First-principles data

Mg4STe2Se (Pm, #6) / vdW-DF-C09 / electron effective mass: 0.21 m_e
Cs2KCdF6 (C2/m, #12) / DFT-PBEsol / formation energy: -2.34 eV/atom
Ga2Al3P3As2 (Imm2, #44) / DFT (r2SCAN) / static dielectric constant: 10.6
SrAg2Zn (R-3m) / DFT (r2SCAN) / resistivity at 300 K: 13.1 μΩ cm
Sc3FeO (Pm-3m, #221), -0.5% (111) biaxial strain / AM05 / density of states within about 0.2 eV of the Fermi level: 1.204 states/eV per atom / spin polarisation near the Fermi level: 16.35 % / largest spin moment on one atom: 2.306 μB
chalcopyrite silver gallium disulfide (I-42d, #122) / PET-OMAD-S (machine-learned potential) / volume: 21.0 Å³/atom [experiment: volume 21.15 Å³/atom (diffraction)]
B2 ruthenium monoaluminide / DFT-PBEsol (remark: without LO-TO splitting) / highest zone-center phonon: 323 cm-1
Fe3Co4Ga (P4/mmm) / hybrid DFT (HSE06) / lowest optical phonon at the zone centre (negative if imaginary): 167.5 cm⁻¹